DFT results

PBEsol run on CrCo2Si (space group Fm-3m) finished: unit-cell parameter a = 5.566 Å, mass density = 7.624 g/cm^3, ⟨dNN⟩ = 2.410 Å, closest atom–atom distance = 2.410 Å
PW91 run on HfZrSi2 (space group Pmc21, no. 26) finished: electronic DOS in a window of about ±0.2 eV centered on the Fermi energy = 0.251 states/eV per atom
PBEsol run on LaBi2O4Cl (space group P4/mmm, no. 123), neutral native Cl interstitial (Cl_{i}), 32-site supercell (remark: doubtful) finished: cell spin magnetic moment = 0.223 μ_B, highest spin magnetic moment among all atomic sites = 0.033 μ_B
PBE run on BaSrZrTiO6 (space group Pmm2, no. 25) finished: mass density = 5.473 g/cm^3, ⟨dNN⟩ = 2.127 Å, unit-cell parameter a = 5.755 Å, lattice parameter b = 5.762 Å, unit cell dimension c = 4.210 Å, Ba–neighbour distance averaged over the 12 closest atoms = 2.925 Å
PBEsol run on Ga2Al3As5 (space group Cm, no. 8) (remark: doubtful: it relaxed to a cell whose proportions differ from the given one's by over 8%) finished: formation enthalpy = -0.38 eV atom⁻¹
r2SCAN run on WMo3Si8 (space group C2/m, no. 12) finished: unit-cell parameter a = 8.448 Å, lattice parameter b = 3.206 Å, unit cell dimension c = 12.40 Å
PET-OMAD-S (machine-learned potential) run on Tl2PbSnTe4 (space group C2/m) finished: formation enthalpy = -0.26 eV atom⁻¹
r2SCAN run on cubic AlSb, (110) surface plane, slab thickness = 8.7 Å finished: IP = 5.12 eV; vs experiment: ionisation energy = 5.15 eV (single crystal, (110) face, photoelectric threshold)
PBEsol+D3(BJ) run on MgZn2S3 (space group P3m1), neutral S interstitial, 24-atom cell, from the pure elements (remark: doubtful: it includes the strain energy of another functional's geometry) finished: ΔEf = 1.28 eV
PBEsol run on Zr2N (space group P42/mnm, no. 136), (001) surface plane, slab thickness = 6.6 Å finished: electronic DOS in a window of about ±0.2 eV centered on the Fermi energy = 0.931 states/eV per atom
LDA run on SnGeSe2 (space group Pmc21), sheet, 2 layers (remark: doubtful) finished: conduction band minimum below the vacuum level = 4.08 eV
r2SCAN run on TaNb3Ru4 (space group Cmmm) finished: electronic DOS in a window of about ±0.2 eV centered on the Fermi energy = 0.755 states/eV per atom
PBEsol run on NaTlSb2Te4 (space group P-1), neutral Tl-on-Te antisite (next to 2 Na, 3 Sb and 1 Tl), 32-atom cell, from the pure elements (remark: doubtful) finished: ΔEf = 1.80 eV
PBEsol run on MgSiN2 (space group R-3m) finished: formation enthalpy = -1.10 eV atom⁻¹
PBE0@PBE run on Zn2SeTe (space group P-4m2, no. 115), neutral Te on the Se site (Te_{Se}), 32-site supercell finished: calculated widest band gap in the vicinity of the Fermi level = 2.662 eV, calculated gap between the highest occupied and lowest unoccupied levels = 2.662 eV; vs experiment: undoped ZnSe0.5Te0.5 (alloy, F-43m): band gap = 2.12 eV
r2SCAN run on stibiocolumbite (SbNbO4), neutral Sb-site vacancy (V_{Sb}), 48-site supercell finished: average outward displacement of the defect's nearest neighbors = 0.217 Å, greatest distance moved by any host atom = 0.999 Å
r2SCAN run on hcp Ni finished: electronic DOS in a window of about ±0.2 eV centered on the Fermi energy = 1.624 states/eV per atom, spin polarisation of the electronic states near the Fermi level = -82.19 %, highest spin magnetic moment among all atomic sites = 0.768 μ_B; vs experiment: Ni (Fm-3m): ordered moment = 0.62 μB (for Ni, neutron scattering)
EAM (force field) run on Au3Ag2 (space group Immm, no. 71), (001) surface plane, slab thickness = 21.5 Å finished: specific surface energy = 0.90 J/m2
PET-MAD-S 1.6 (machine-learned potential) run on Pt3Ag2 (space group C2/m, no. 12) finished: formation enthalpy = 0.05 eV atom⁻¹
PBE run on CdSiN2 (space group R3m, no. 160), (11-20) surface plane, slab thickness = 4.7 Å finished: calculated band-gap energy = 0.55 eV
rev-vdW-DF2 run on NbS2 (space group P63/mmc), neutral H interstitial, 24-atom cell, Nb-rich (remark: doubtful: it includes the strain energy of another functional's geometry) finished: ΔEf = -0.34 eV
HSE06@PBE run on MoSSe (space group Cm, no. 8), freestanding sheet, thickness of 4 layers finished: calculated band-gap energy = 1.49 eV; vs experiment: MoSSe (P3m1): optical gap = 1.78 eV (film, 1 layer, 0 K, photoluminescence of the neutral exciton)
HSE06 run on Sn2S3Se (space group Imm2, no. 44), neutral S-site vacancy (V_{S}) (site 2 of 3), 24-site supercell finished: calculated widest band gap in the vicinity of the Fermi level = 1.043 eV, calculated gap between the highest occupied and lowest unoccupied levels = 1.043 eV
PBE run on In2GaAs3 (space group P3m1, no. 156), (11-20) surface plane, slab thickness = 8.4 Å finished: conduction band minimum below the vacuum level = 3.93 eV
HSE06@PBE run on 4H-PbI2, freestanding sheet, thickness of 2 layers finished: calculated band-gap energy = 3.09 eV; vs experiment: PbI2 (P63mc): optical gap = 2.58 eV (nanostructure, 3 layers, 3 nm, 4 K, exciton photoluminescence peak wavelength)
PBE run on CoPtGeSi (space group P21, no. 4), (001) surface plane, slab thickness = 11.0 Å finished: WF = 5.25 eV
PBE run on VAl3O6 (space group R3, no. 146), Ti substituting for vanadium (Ti_{V}), 1 in every 4 substituted finished: substitution energy = -1.64 eV
PBEsol run on Sr2PtAgAs2 (space group P-6m2, no. 187), neutral Ag on the As site (Ag_{As}) (next to 3 Ag), 24-site supercell (remark: doubtful: the average over energy may be far from the value at the Fermi level itself, and can even change the other way) finished: electronic DOS in a window of about ±0.4 eV centered on the Fermi energy = 0.289 states/eV per atom
PBEsol run on Pb8SSe3Te4 (space group C2/m), Bi substituting for Te (site 2 of 2), 12.5% Bi finished: unit-cell parameter a = 15.29 Å, lattice parameter b = 8.797 Å, unit cell dimension c = 7.657 Å, mean dopant-site bond length (CN = 6) = 3.184 Å, ΔV/V (per-atom volumes) = -0.343 %
PBE run on 1H-CaAlSi, (11-20) surface plane, slab thickness = 4.2 Å finished: WF = 3.77 eV
PBE run on Co, (111)-oriented slab, t ≈ 8 Å, outermost Co atoms replaced with Rh finished: WF = 5.13 eV
PBEsol run on Zn4SSeTe2 (space group P3m1, no. 156) finished: C13 = 34.49 GPa, C33 = 115.8 GPa, C44 = 21.50 GPa, Poisson's ratio from the Hill-averaged bulk and shear moduli = 0.306, aggregate compressional wave velocity VP = 4.167 km/s, transverse acoustic velocity vT in polycrystalline form = 2.201 km/s